First-principles data

copper pyrovanadate in C2/m, #12, sheared by +2.25% between the [100] and [010] axes by PET-OMat-S (machine-learned potential) => E_strain 0.192 meV/atom, τ_shear 0.185 GPa
ordered Mg0.5Cd0.5Te in P-4m2, #115 by GGA-PBEsol => formation enthalpy -0.60 eV atom⁻¹
gold diantimonide in Fm-3m, #225 by GGA-PBEsol (remark: doubtful) => DOS within ~0.2 eV of E_F 0.319 states/eV per atom, average band velocity magnitude at E_F 11.26 10⁵ m/s
NaLa4CoO8 in Cmmm, #65 by PBE+U => a 5.509 Å, lattice parameter b 12.83 Å, unit cell dimension c 5.521 Å
Fe2Co3PtNi2 in Pmmm, -2% biaxial strain in the (001) plane by GGA-PBEsol => total magnetic moment per atom 1.46 Bohr magnetons per atom
Pb3GeSSe7, two-dimensional structure by GGA-PBE => DOS within ~0.2 eV of E_F 0.300 states/eV per atom
TaW2SnSe3S5 in P3m1, #156, +0.8% (0001) biaxial strain by PBE+D3(BJ) => strain component in the direction normal to (0001) -0.451 %
LaPtAl3 in I4mm by GGA-PBEsol => formation enthalpy -0.82 eV atom⁻¹
PbZnSnSe4 in I-4, #82, uniaxially strained by +1% along [001] by r²SCAN => E_strain 0.249 meV/atom, axial stress under uniaxial loading (tensile positive) 0.255 GPa
CdCo2SiO6 in P-3m1, #164 by GGA-PBEsol => ρ_calc 5.967 g cm⁻³, average nearest-neighbor distance 1.876 Å, a 3.177 Å, unit cell dimension c 11.28 Å, mean distance between the cobalt site and the 5 closest atoms 1.852 Å
ordered W0.5Mo0.5Se2 in P-6m2, #187, +1.5% (0001) biaxial strain by r²SCAN => calculated bandgap energy 0.86 eV; vs observed: W0.5Mo0.5Se2 (monolayer, P63/mmc): optical gap 1.63 eV (monolayer, 12 K, photoluminescence)
NaCl-type thallium bromide by GGA-PBEsol => average high-frequency dielectric constant 5.375; vs observed: TlBr (Pm-3m): electronic permittivity 5.4 (square of refractive index)
2H-CuGaO2 in P63/mmc by r2SCAN+D3(BJ) => total (electronic + ionic) dielectric constant 9.7
Li8VO6 in R-3, #148, +1.5% (0001) biaxial strain by CHGNet 0.3.0 (machine-learned potential) => volume per atom 8.6 Å^3/atom
NiAs-type CrTe in P63/mmc, -1% biaxial strain in the (0001) plane by GGA-PBE (remark: not the ground state) => total magnetic moment per atom 0.00 Bohr magnetons per atom; vs observed: unstrained CrTe (P63/mmc): saturation moment per atom 1.2 μB
ordered In0.25Ga0.375Al0.375N in Pm, #6, under biaxial strain of +1% in the (100) plane, other dimensions fixed by PET-OMAD-S (machine-learned potential) => E_strain 2.726 meV/atom, mean in-plane stress σ_∥ (positive = tensile) 3.664 GPa